DFT results

crystal	symmetry	system	method	remark	result	experimental value
ScAuSi	P-6m2, no. 187	-0.5% biaxial strain in the (0001) plane	DFT (PBEsol)	-	volume 17 Å³ per atom	unstrained ScAuSi (P-6m2): volume = 17.42 Å³/atom (diffraction)
Hf2SnTiS8	-	two-dimensional structure	DFT (PBEsol)	-	mean distance to the nearest neighbour 2.473 Å; height between the outermost atoms 3.274 Å; lattice constant a 3.556 Å; lattice constant b 12.36 Å; mean distance from the Sn site to its 6 nearest neighbours 2.569 Å	-
RhO2	P42/mnm	-	r2SCAN meta-GGA	doubtful: it includes the strain energy of another functional's geometry	formation energy -1.0 eV per atom	formation enthalpy = -244.9 kJ/mol (powder, 298.15 K, solid-state EMF cell)
Pd3NiGe4	Pm, no. 6	-	PET-OMat-S (machine-learned potential)	-	formation energy -0.4 eV per atom	-
Na6AsPO8	P23	at 5 GPa	r2SCAN meta-GGA	-	lattice constant a 5.814 Å; density 3.142 g/cm³; mean distance to the nearest neighbour 1.846 Å; shortest distance from As to its first shell of neighbours 1.693 Å; longest distance from As to its first shell of neighbours 1.693 Å; change in volume -7.018 %	-
AsSbSe2Te	P2/m, no. 10	-	r²SCAN+D3(BJ)	-	bulk modulus 34 GPa	-
wurtzite carborundum	-	-	GFN1-xTB (tight binding)	-	energy relative to the P3m1 structure 24.12 meV/atom	-
YCo4Ni	P-6m2, no. 187	+2.25% shear strain between [11-20] and [0001]	DFT (PBE)	-	magnetic moment 1.0 μB per atom	-
InAlPAs	R3m	-1% biaxial strain in the (0001) plane	HSE06@PBE	-	calculated smallest direct gap 1.509 eV	-
IrCo4	I4/mmm, no. 139	-	DFT (PBEsol)	-	volume 11 Å³ per atom	-
LiAuS	Fddd, no. 70	+2% biaxial strain in the (100) plane	DFT (PBE)	-	energy relative to the unstrained cell 2.379 meV/atom; mean in-plane stress, positive in tension 1.056 GPa	-
B2 ruthenium monoaluminide	Pm-3m, no. 221	-	AM05	-	density of states within about 0.2 eV of the Fermi level 0.774 states/eV per atom; mean Fermi velocity 5.688 10⁵ m/s	-
Ru2AsTe	Pmm2, no. 25	-	DFT-LDA	-	formation energy 0.1 eV per atom	-
iron(II) chloride (FeCl2)	P42/mnm, no. 136	-1.6% biaxial strain in the (001) plane	PET-OMat-S (machine-learned potential)	not the ground state	energy relative to the unstrained cell 1.735 meV/atom; mean in-plane stress, positive in tension -0.845 GPa	-
copper(II) stannate (CuSnO3)	R-3, no. 148	-	r2SCAN meta-GGA	-	calculated band gap 0.0 eV	-
wurtzite InN	P63mc	-1.5% uniaxial strain along [0001]	LAK	-	volume 16 Å³ per atom	unstrained InN (P63mc): volume = 15.39 Å³/atom (diffraction)
InGa2AlS6	R3, no. 146	-	SevenNet-l3i5 (machine-learned potential)	-	volume 19 Å³ per atom	-
YScNb2O8	P1	-1.5% uniaxial strain along [010]	DFT (PBE)	-	longest distance from Y to its first shell of neighbours 2.383 Å; mean transverse strain 0.394 %	-
ordered Zn0.5Hg0.5S	P3m1, no. 156	-	PET-OMat-S (machine-learned potential)	-	volume 23 Å³ per atom	-
NdPd2Si2	I4/mmm, no. 139	-	DFT (PBEsol)	-	volume 17 Å³ per atom	-
Cd2ZnSe3	I-4m2	-2% biaxial strain in the (001) plane	Stillinger-Weber (force field)	-	energy relative to the unstrained cell 6.760 meV/atom; mean in-plane stress, positive in tension -2.124 GPa	-
silver metasilicate (Ag2SiO3)	Cmcm, no. 63	-	DFT (PBEsol)	doubtful: the cell is unstable against strain in DFT	shear modulus (Hill average) 22.85 GPa; Young's modulus (Hill average) 62.04 GPa; Poisson's ratio (Hill average) 0.357; longitudinal speed of sound in a polycrystal 4.258 km/s; transverse speed of sound in a polycrystal 2.005 km/s; elastic Debye temperature 277.4 K	-
TiRuIrAl	P4mm, no. 99	-	MACE-MPA-0 (machine-learned potential)	without LO-TO splitting	highest zone-center phonon 367 cm⁻¹	-
Fe4Co3Ni	P4/mmm, no. 123	-	MACE-MPA-0 (machine-learned potential)	-	volume 12 Å³ per atom	-